Calculated properties

Task: estimate the DFT (r2SCAN) result for PuOF in P4/nmm.
Answer: V/N 15 Å³ per atom

Q: What does DFT (r2SCAN) give for the Ti-Ru-Rh-Al compound TiRuRhAl in F-43m?
A: The V/N is 14 Å³ per atom.

Task: estimate the hybrid DFT (HSE06) result for AuSi4Sb2 in C2/m.
Answer: DOS near E_F (about ±0.2 eV) 0.232 states/eV per atom

Q: What does DFT (r2SCAN) give for CaRhF6 (calcium rhodium fluoride) in R-3?
A: The maximum spin magnetic moment on a single atom is 0.743 μ_B.

Task: estimate the DFT-PBEsol result for KPtO6I in P312.
Answer: lowest zone-centre optic mode frequency (negative when imaginary) 103.8 cm⁻¹, ε_∞ (isotropic average) 4.252, long-wavelength refractive index n_∞ averaged over polarisation directions 2.062 and extraordinary minus ordinary refractive index -0.672

Q: What does r2SCAN+rVV10 give for Cu2CrSe4 (copper chromium selenide) in Fmm2?
A: The theoretical band-gap energy is 0.2 eV.

Task: estimate the r2SCAN+D3(BJ) result for C8H14O4 in P1 ((010)-plane biaxial strain: -1%).
Answer: V/N 8 Å³ per atom
Experiment gives unstrained C8H14O4 (P1) a volume of 8.53 Å³/atom (296 K, diffraction).

Task: estimate the DFT-PBEsol result for PbMgSSe in R-3m.
Answer: V/N 23 Å³ per atom

Task: estimate the vdW-DF2 result for HfW2S8 (hafnium tungsten sulfide) in P-3m1 (remark: doubtful).
Answer: harmonic mean of the directional hole effective masses 1.516 mₑ

Task: estimate the DFT-PBEsol result for In2Al4As5P in P3m1.
Answer: G_Hill 34.01 GPa, Hill Young's modulus E_H 87.49 GPa, elastic modulus C11 117.2 GPa, elastic modulus C12 48.42 GPa and elastic modulus C13 36.05 GPa

Task: estimate the hybrid DFT (HSE06) result for the Ta-Cd compound Ta2Cd in I4/mmm.
Answer: elastic modulus C44 114.8 GPa

Q: What does hybrid DFT (HSE06) give for Zn3Al3Si2TaO14 in P321?
A: The unit cell dimension a is 7.736 Å, the cell parameter along the c axis is 4.742 Å, the mass per unit volume is 4.988 g/cc and the average nearest-neighbour interatomic distance is 1.755 Å.

Task: estimate the vdW-DF-C09 result for the Lu-Ir-Al compound LuIrAl in P-62m.
Answer: V/N 18 Å³ per atom

Task: estimate the hybrid DFT (HSE06) result for the Ba-Pt-Au-Zn compound Ba4Pt2AuZn in P-6m2.
Answer: V/N 40 Å³ per atom

Task: estimate the PET-OMat-S (machine-learned potential) result for Li10SiP2Se12 in P42mc (-0.5% uniaxial strain along [100]).
Answer: V/N 23 Å³ per atom

Q: What does MACE-MPA-0 (machine-learned potential) give for the Zr-Ru-Zn compound Zr3RuZn2 in I4/mmm (ordered I4/mmm structure with 67% unlike-atom pairs)?
A: The formation energy from the elements is -0.4 eV/atom.

Task: estimate the DFT-PBEsol result for titanite-type CaGe2O5 in C2/c (+1.8% shear deformation between [100] and [010]).
Answer: average electron effective mass 0.34 mₑ

Task: estimate the hybrid DFT (HSE06) result for CdCu2I4 in I-42m.
Answer: V/N 34 Å³ per atom

Q: What does GFN1-xTB (tight binding) give for Al5As4Sb in I-4?
A: The V/N is 22 Å³ per atom.

Q: What does DFT-PBEsol give for MgIr2O6 (magnesium iridium oxide) in P-42_1m?
A: The DOS near E_F (about ±0.4 eV) is 0.588 states/eV per atom and the ΔE vs. P42/mnm order is 74.06 meV/atom.

Q: What does PET-MAD-S 1.6 (machine-learned potential) give for TiSn3S4Te4 in C2?
A: The formation energy from the elements is -0.5 eV/atom.

Q: What does DFT (r2SCAN) give for ordered AlSb0.5P0.5 in I-42d?
A: The V/N is 26 Å³ per atom.

Task: estimate the QSGW result for AlTaO4 (aluminum tantalum oxide) in Cmcm.
Answer: theoretical band-gap energy 7.0 eV

Q: What does DFT (r2SCAN) give for In4Al2Sb3As3 in P-4m2 (+2.4% equibiaxial strain in (001), other strain components zero)?
A: The median optical transition energy E_med is 3.408 eV, the E(ε) − E(0) is 12.29 meV/atom and the average in-plane normal stress (+ tensile, − compressive) is 2.627 GPa.